According to DFT-r2SCAN, Ta5V3N8 (space group Fmm2) (+3.38% shear, axes [001] and [100]) has a density of electronic states g(E) within roughly 0.4 eV on either side of the Fermi level of 0.096 states/eV per atom, a ΔE vs. the undeformed cell of 8.539 meV per atom and a stress in shear of 8.037 GPa.

According to LAK, MnP-type FeAs (space group Pnma) has a largest local spin magnetic moment μ_spin of 1.928 μB. Experimentally, it has an ordered moment of 0.5 μB (MnP type, for Fe, double helix magnetic order).

At the r²SCAN+D3(BJ) level, NaSnP (space group P63mc) shows a second-order elastic constant C33 of 48.70 GPa, a second-order elastic constant C44 of 16.70 GPa, a ν_VRH of 0.232, a polycrystalline longitudinal sound velocity of 4.223 km/s, a v_t (polycrystal) of 2.494 km/s and a Debye temperature (elastic) of 281.7 K.

According to HSE06@PBE, LiNbO3 (space group R-3c) (at 12 GPa) has a calculated bandgap energy of 4.68 eV. Measurements on LiNbO3 (R3c) at ambient pressure find a band gap of 4.0 eV (approximate value).

According to r²SCAN+rVV10, Nb2WMoS8 (space group Pmm2) (under biaxial strain of +2% in the (010) plane) has a calculated bandgap energy of 0.00 eV.

According to DFT-PBEsol, Ge3N4 (space group P31c) (+3% biaxial strain in (11-20), no Poisson relaxation) has a nearest-neighbor distance averaged over all atoms of 1.866 Å, a shortest bond length from N to its first coordination sphere of 1.859 Å and a maximum first-shell bond length around nitrogen of 1.892 Å.

At the DFT-r2SCAN level, monoclinic BaBiO3 (space group C2/m) (under uniaxial strain of +1% in the [010] direction) shows a ΔE vs. the undeformed cell of 0.747 meV per atom and an axial stress under uniaxial loading (tensile positive) of 1.456 GPa.

According to PBE0@PBE, γ-Si3N4 has a calculated E_g (direct) of 5.445 eV. Measurements on it find a band gap of 5.05 eV.